Compound; Space group; System; experiment; Theory; Average volume per atom [A^3/atom]
MnFe2; Fmmm; -1.6% biaxial strain in the (010) plane; -; DFT-PBE; 11
zinc-blende HgSe; F-43m; -1.2% biaxial strain in the (111) plane; unstrained HgSe (F-43m): volume = 27.98 Å³/atom (diffraction); r2SCAN+rVV10; 29